DFT (r2SCAN) gives orthorhombic lanthanum fluoride (LaF3) (Pmmn) a cell volume per atom of 12.7 A^3/atom. Experimentally, LaF3 (P-3c1) has a volume of 13.74 Å³/atom (diffraction).
DFT (r2SCAN) predicts that monoclinic Ni2Rh2Zn3 (C2/m) has an imaginary part of the interband dielectric function at 3 eV of 10 and an imaginary part of the interband dielectric function at 5 eV of 8.2.
DFT (r2SCAN) predicts that monoclinic CaScAg6 (C2/m) has a Sc quadrupolar coupling magnitude of 6.83 MHz and a highest-frequency Sc NQR line of 1.46 MHz.
DFT (r2SCAN) gives Y4GaSeS2 (P2/m) an Y-4d N(E_F) per eV per Y atom of 0.56, a Ga-4s N(E_F) per eV per Ga atom of 0.004, a Ga-4p N(E_F) per eV per Ga atom of 0.41, a Se-4p N(E_F) per eV per Se atom of 0.067 and a S-3p N(E_F) per eV per S atom of 0.061.
DFT (r2SCAN) predicts that Y3ScCu4 (P4/mmm) has an Y 4d electron count per atom (filled states) of 2.3, a centre of gravity of the occupied Y 4d states with respect to the Fermi energy of -1.98 eV, a Sc 3d electron count per atom (filled states) of 1.9, a centre of gravity of the occupied Sc 3d states with respect to the Fermi energy of -1.83 eV, a Cu 3d electron count per atom (filled states) of 9.7 and a centre of gravity of the occupied Cu 3d states with respect to the Fermi energy of -3.19 eV.
GW (G0W0 from HSE06) gives tetragonal Ag6GeO4(SO4) (I41/amd) a theoretical energy gap of 1.53 eV.
r2SCAN + SOC gives trigonal In2HfF6 (P-3m1) an electronic band gap at the r2SCAN+SOC level of 1.09 eV.
hybrid DFT (HSE06) predicts that rhombohedral SrLaFe2O6 (R32) has a theoretical spin-resolved band gap (one channel) of 2.77 eV.
r2SCAN+U predicts that cubic EuAmZrTiO6 (F-43m) has a spontaneous magnetization of 1.25 T and a P(E_F) of 100 %.
DFT (r2SCAN) predicts that orthorhombic Zr11Co4Ga9 (Cmmm) has a ρλ figure of merit along the worst transport axis of 89.0 ×10⁻¹⁶ Ω m².
r2SCAN+rVV10 predicts that monoclinic Sr3Au2As4 (C2/m) (remark: metallic, and in good metals electrons carry most of the heat) has a bulk-to-shear modulus ratio of 2.27, a v_l of 3.57 km/s, a transverse speed of sound of 1.88 km/s, an average sound velocity of 2.10 km/s, a Debye temp. of 214 K and a κ_L,min of 0.48 W/m-K.
DFT (r2SCAN) gives rhombohedral Zr2PdZn16 (R3m) an elastic constant C11 of 207 GPa, an elastic constant C12 of 77.2 GPa, an elastic constant C13 of 67.2 GPa, an elastic constant C33 of 207 GPa, an elastic constant C44 of 60.7 GPa and an elastic constant C14 of -2.8 GPa.
DFT (r2SCAN) gives Sc2ZrF11 (Ibam) a Curie temperature of 1.7 K, a mean-field transition temperature T_MF of 3.4 K, a Curie–Weiss temperature of 3.4 K, a spin wave (SW) bandwidth W_SW of 3.5 meV, a spin-wave stiffness of 3.3 meV Å² and an exchange stiffness constant A_ex of 0.01 pJ/m.
DFT (r2SCAN) gives cubic MoMnRhSi (F-43m) a cell volume per atom of 13.4 A^3/atom.
DFT (r2SCAN) gives tetragonal LaNiRhSnAs (P4/nmm) a ρλ figure of merit along the worst transport axis of 17.2 ×10⁻¹⁶ Ω m².
hybrid DFT (HSE06) gives scheelite-type strontium tungstate a theoretical energy gap of 6.07 eV.